Simulation summary

Q: What does r²SCAN give for scheelite-type lead tungstate (I4₁/a)?
A: The electronic part of the relative permittivity (ε_el) is 4.57.
In the lab, it shows an electronic permittivity of 4.3 (single crystal, in the basal plane, 293 K, infrared reflectivity oscillator fit).

Task: estimate the r2SCAN0 result for orthorhombic zinc monoarsenide.
Answer: ΔH_f -0.26 eV/atom

Q: What does BEEF-vdW give for cesium thiocyanate (Pnma)?
A: The incompressibility is 10 GPa.
Measurements on it find a bulk modulus of 13.2 GPa (adiabatic).

Task: estimate the revPBE result for BaCuB₂O₅ (C2).
Answer: mean atomic volume 14.2 Å³/atom
When BaCuB2O5 (C2) is measured, the volume is 13.04 Å³/atom (diffraction).

Task: estimate the optB88-vdW result for cobalt titanate (R3̄) (remark: in its own antiferromagnetic order).
Answer: net magnetization 0.00 μB per atom

Q: What does PBE give for phenacite-type lithium tungstate?
A: The cell parameter a is 14.559 Å and the c lattice constant is 9.703 Å.
In the lab, it shows a = 14.361 Å (trigonal, 300 K, powder XRD).

Task: estimate the r2SCAN+rVV10 result for Ce₇Ni₃ (P6₃mc) (remark: it relaxed far from the starting structure).
Answer: ΔH_f -0.10 eV/atom

Q: What does an optimally tuned hybrid with spin-orbit coupling give for Sr₂SnS₃F₂ (Pnma) (using the r²SCAN-relaxed structure)?
A: The computed bandgap energy is 4.09 eV.
Experimentally, Sr2SnS3F2 (orthorhombic) has a band gap of 3.06 eV.

Task: estimate the PBE result for Ruddlesden-Popper Ba₃Zr₂S₇ (P4₂/mnm).
Answer: mean atomic volume 27.1 Å³/atom
In the lab, it shows a volume of 26.32 Å³/atom (153 K, diffraction).

Q: What does r2SCAN with independent particles and HSE06's gap give for scheelite strontium tungstate (using the r²SCAN-relaxed structure)?
A: The electronic part of the relative permittivity (ε_el) is 3.65.

Q: What does HISS give for claudetite (As2O3) (P21/c) (on the r2SCAN+rVV10 structure)?
A: The computed minimum direct band gap is 5.82 eV.
Experimentally, it has a band gap of 4.0 eV (monoclinic).

Task: estimate the optB86b-vdW result for rutile ruthenium dioxide.
Answer: cell parameter a 4.490 Å and c lattice constant 3.116 Å
When RuO2 (P42/mnm) is measured, a = 4.51, c = 3.11 Å (tetragonal).

Q: What does vdW-DF3-opt2 give for CoGa3 (P42/mnm)?
A: The ΔH_f is -0.25 eV/atom.
Experiment gives it a formation enthalpy of -117.6 kJ/mol (powder, 298 K, direct synthesis calorimetry).

Task: estimate the revPBE result for thallium chloride (Pm3̄m).
Answer: isotropic shear modulus 4.73 GPa, isotropic Young's modulus 12.9 GPa, isotropic Poisson ratio ν 0.367, elastic stiffness coefficient c11 33.9 GPa, elastic stiffness coefficient c12 7.3 GPa and elastic stiffness coefficient c13 7.3 GPa
In experiments on TlCl (Pm-3m), the shear modulus is 9.43 GPa (CsCl type, 298 K, Hill average from single-crystal constants, ultrasonic pulse), the Young's modulus is 24 GPa, the Poisson's ratio is 0.33, the C11 is 40.1 GPa (single crystal) and the C12 is 15.5 GPa (cubic, single crystal, 298 K).

Q: What does PBEsol, Reuss's bound at 300 K, on the crystal relaxed again in that give for CuSe₃Br (Pmna)?
A: The incompressibility is 13 GPa.

Task: estimate the r2SCAN0 result for lithium gallate (Pna2₁).
Answer: computed bandgap energy 6.32 eV
As measured, it has a band gap of 5.6 eV (orthorhombic).